DFT results

Formula & Symmetry & System & Method & Remark & Net magnetic moment [μB/atom] & lab value \\
\hline
CrOCl & - & isolated sheet, uniaxially strained in-plane by -0.5%, normal to a shortest lattice vector & r2SCAN meta-GGA & - & 1.00 & - \\
Fe2ZnSi & P4/mmm & +1.5% uniaxial strain along [001] & DFT (PBEsol) & - & 0.34 & - \\
Fe$_3$Ni$_5$ & R-3m & biaxially strained by -1.6% in the (0001) plane & r2SCAN meta-GGA & - & 1.48 & - \\
TiMoCo3Pt3 & P-4m2 & -2.25% biaxial strain in the (001) plane & DFT (PBEsol) & - & 0.33 & - \\
Rh$_2$CoGe & I4/mmm & - & AM05 & - & 0.54 & - \\
awaruite (Ni$_3$Fe) & - & - & rMS-RPBEl & - & 1.29 & saturation moment per atom 1.183 μB (magnetic induction) \\
Fe$_3$CoPt$_2$Ni$_2$ & Pmmm & +1.5% strain along the [100] axis, no transverse cell relaxation & DFT (PBEsol) & - & 1.49 & - \\
Ba$_2$MnMoO$_6$ & Fm-3m & 10 GPa & DFT (PBEsol) & doubtful & 0.11 & - \\
RuCo2GeSi2 & Amm2 & -1% uniaxial strain along [001] & DFT (PBEsol) & - & 0.22 & - \\
TlNiAlF$_6$ & P312 & biaxially strained by +1.2% in the (0001) plane & r2SCAN meta-GGA & - & 0.22 & - \\
Fe$_3$Ir$_8$ & C2/m & - & DFT (PBEsol) & - & 0.63 & - \\
Fe$_4$Pt & I4/m & ++− spin pattern & DFT (PBEsol) & - & 0.43 & - \\
C$_4$H$_{12}$Br$_4$FeP & F-43m & 2 GPa & LDA+U & - & 0.23 & - \\
MnAg$_6$Pt$_2$ & Immm & spin-polarized, FM & vdW-DF2 & - & 0.49 & - \\
UPdAs$_2$ & P4/nmm & - & SCAN+rVV10 & - & 0.37 & - \\
MgCrF$_5$ & C2/c & moments aligned ↑↑↓↓ & DFT-LDA & - & 0.00 & - \\
FeBiO$_4$ & I4$_1$/a & 6 GPa & DFT (PBEsol) & - & 0.50 & - \\
FeIr$_4$In$_3$ & P4/mmm & biaxially strained by -2.4% in the (001) plane & HSE06 hybrid DFT & - & 0.58 & - \\
Co$_3$Zn$_2$B$_2$ & Cmmm & - & DFT (PBEsol) & - & 0.17 & - \\
LiCuCl$_3$ & Cmc2$_1$ & - & r2SCAN+D3(BJ) & - & 0.20 & - \\
C$_6$H$_{18}$Cr$_2$N$_{12}$ & R-3 & - & r2SCAN0 & - & 0.16 & - \\
CoPtPd$_2$ & I-4m2 & - & DFT (PBEsol) & - & 0.72 & - \\
UFeGa$_5$ & P4/mmm & ε_[110] = +3%, uniaxial & mBEEF & doubtful & 0.15 & - \\
Ag$_2$Sb$_2$MnSe$_6$ & C2/m & lattice parameters set to Ag$_2$Sb$_2$MnS$_6$ values & r2SCAN meta-GGA & - & 0.38 & - \\